We ran DFT-PBE on Ag (Fm-3m) and found that its atomic volume is 18 Å³ per atom. Experiment gives Ag (Fm-3m) a volume of 17.05 Å³/atom (293 K, diffraction).